## monoclinic HfPt3S8 (space group C2/m, no. 12)
HSE06+D3 results
V/N: 20 Å³/atom

## orthorhombic Cu2Pd3O8 (space group Imm2, no. 44)
HSE06 hybrid DFT results
V/N: 11 Å³/atom

## tetragonal YPdGa2Al4 (space group P4/mmm, no. 123)
DFT (PBEsol) results
V/N: 18 Å³/atom

## monoclinic CaTi2WO8 (space group C2/m, no. 12)
MACE-MPA-0 (machine-learned potential) results
V/N: 13 Å³/atom

## monoclinic Cs4PtO4 (space group C2/m, no. 12)
DFT (PBEsol) results
V/N: 23 Å³/atom

## tetragonal AuAl (space group I4/mcm, no. 140)
r2SCAN meta-GGA results
V/N: 23 Å³/atom

## triclinic RbLiSnBr5Cl (space group P1, no. 1)
r2SCAN meta-GGA results
V/N: 34 Å³/atom

## monoclinic Zn5In2TeSe7 (space group Cm, no. 8)
r2SCAN meta-GGA results
V/N: 26 Å³/atom

## tetragonal zircon BiVO4 (space group I41/amd)
r2SCAN+D3(BJ)-ATM results
V/N: 14 Å³/atom
experiment: volume = 14.63 Å³/atom (diffraction)

## orthorhombic MgHg4S3Se2 (space group F222, no. 22)
PET-OMat-S (machine-learned potential) results
V/N: 28 Å³/atom

## orthorhombic Cu3SbSe4 (space group Pmm2, no. 25)
PET-OMat-S (machine-learned potential) results
V/N: 23 Å³/atom
experiment: Cu3SbSe4 (I-42m): volume = 22.59 Å³/atom (diffraction)

## hexagonal Pd3In (space group P63/mmc, no. 194)
MACE-MPA-0 (machine-learned potential) results
V/N: 17 Å³/atom